According to r²SCAN, Re7 W1 (Pmmm) (uniaxial strain ε = +3% along [100]) has a density of states within about 0.2 eV of the Fermi level of 0.745 states/eV per atom.

At the PBEsol level, wurtzite AlN (P63mc) (+1% biaxial strain in the (0001) plane) shows a volume of 10.6 Å³/atom. When unstrained AlN (P63mc) is measured, the volume is 10.43 Å³/atom (diffraction).